When Ruddlesden–Popper Sr3Ti2O7 (I4/mmm) (+1.5% shear strain between [100] and [001]) is calculated with PBEsol, the energy difference ΔE with respect to the unstrained lattice is 0.712 meV atom⁻¹ and the shear component of the stress tensor is 1.196 GPa.
Experimentally, unstrained Ag1 Al1 Se2 (I-42d) has a volume of 23.83 Å³/atom (diffraction). When trigonal Ag1 Al1 Se2 (P3m1) (under uniaxial strain of -1.5% in the [1-100] direction) is calculated with PBEsol+D3(BJ), the mean atomic volume is 20 A^3/atom.
We ran BEEF-vdW on monoclinic Al1 Cu4 Zn1 (C2/m) and found that its calculated VBM–CBM gap is 0.0 eV.
When TaMoN (P4/nmm) is calculated with PBEsol, the DOS within ~0.2 eV of E_F is 0.251 states/eV per atom.